First-principles data

Crystal  Space group  System  Method  Remark  Result  experiment
Ag$_{3}$Sn  Imm2  -  optB88-vdW  -  volume per atom 19.7 Å³ per atom  Ag3Sn (Pmmn): volume = 18.49 Å³/atom (diffraction)
RbMg4Sb3  P4/mmm  -1% uniaxial strain along [001]  SevenNet-0 (machine-learned potential)  -  volume per atom 31.9 Å³ per atom  -
CdMoF6  R-3  -  DFT (PBEsol)  -  lattice constant a 5.387 Å; unit-cell parameter c 14.71 Å; ρ 4.345 g/cc; mean NN distance 1.988 Å  -
AgPbI$_{3}$  Cmcm  -  AM05  without LO-TO splitting  highest optical phonon frequency at Γ 122 cm⁻¹  -